crystal & symmetry & case & theory & remark & result & measured \\
\hline
MgZn$_{5}$O$_{6}$ & Cm & ε$_{biax}$ = +1.6% in the (001) plane, all other strains zero & DFT (PBE) & - & mean nearest-neighbour (NN) spacing 2.018 Å; min. O–1NN distance 2.005 Å; distance from O to its farthest first-shell neighbor 2.040 Å & - \\
ordered Sn$_{0.25}$Ge$_{0.375}$Si$_{0.375}$ & Cm & +1.2% uniaxial strain parallel to [100] & GFN1-xTB (tight binding) & - & strain-induced change in total energy 1.058 meV per atom; uniaxial stress (+ tensile, − compressive) 1.131 GPa & - \\
La2YAlO6 & C2/m & - & DFT (r2SCAN) & - & orientationally averaged effective hole mass (harmonic average) 1.360 m0 & - \\
MnPtFe$_{6}$ & P4/mmm & - & MACE-MPA-0 (machine-learned potential) & without LO-TO splitting & highest Γ-point phonon frequency 211 cm-1 & - \\
Heusler AuCuZn$_{2}$ & Fm$\bar{3}$m & -2% uniaxial strain parallel to [111] & DFT (PBE) & - & atomic volume 14.5 Å³/atom & unstrained AuCuZn2 (Fm-3m): volume 14.26 Å³/atom (diffraction) \\
Sc$_{2}$In$_{3}$AlN$_{6}$ & Pmmm & - & PET-MAD-S 1.6 (machine-learned potential) & - & atomic volume 11.5 Å³/atom & - \\
Sn$_{6}$O & P$\bar{3}$1m & - & DFT-LDA & - & atomic volume 23.1 Å³/atom & - \\
ordered Sn$_{0.375}$Si$_{0.125}$Ge$_{0.5}$ & Amm2 & +1.6% uniaxial strain parallel to [001] & DFT (PBE) & - & D(E) averaged from about 0.2 eV below to about 0.2 eV above E$_{F}$ 0.096 states/eV per atom; strain-induced change in total energy 1.337 meV per atom; uniaxial stress (+ tensile, − compressive) 0.971 GPa & - \\
SnSi4C5 & Imm2 & -1% biaxial strain in the (001) plane & DFT (PBEsol) & doubtful & ⟨ε$_{∞}$⟩ 7.676; long-wavelength index of refraction (isotropic average) 2.771 & - \\
In$_{6}$Ga$_{2}$Te$_{7}$S & Amm2 & -1% uniaxial strain parallel to [100] & DFT (r2SCAN) & - & atomic volume 31.2 Å³/atom & - \\
AlBNAs & P$\bar{6}$m2 & at p = 4.5 GPa & PET-OMAD-S+D3(BJ) (machine-learned potential) & - & atomic volume 13.1 Å³/atom & - \\
PtPdGe2 & Pmn21 & at 7.5 GPa & SCAN & - & D(E) averaged from about 0.2 eV below to about 0.2 eV above E$_{F}$ 0.232 states/eV per atom & - \\
MnSe & R-3m & -0.75% biaxial strain in the (0001) plane & PET-OMat-S (machine-learned potential) & - & atomic volume 19.7 Å³/atom & unstrained MnSe (P63mc): volume 24.70 Å³/atom (diffraction) \\
Ga$_{3}$Te$_{2}$S & I4/mmm & at p = 3 GPa & r2SCAN+rVV10 & - & atomic volume 21.7 Å³/atom & - \\
HfSnO$_{4}$ & Cmmm & - & DFT (PBEsol) & - & lowest optical phonon frequency at Γ (imaginary shown as negative) 119.2 cm-1; ⟨ε$_{∞}$⟩ 4.523; long-wavelength index of refraction (isotropic average) 2.127 & - \\
TaMo$_{5}$ & Cmmm & (001) biaxial strain, ε = -1% & DFT (PBE) & - & cell parameter a 4.464 Å; b 13.36 Å; c 3.208 Å; density 11.47 g/cc; mean nearest-neighbour (NN) spacing 2.724 Å; min. Mo–1NN distance 2.712 Å & - \\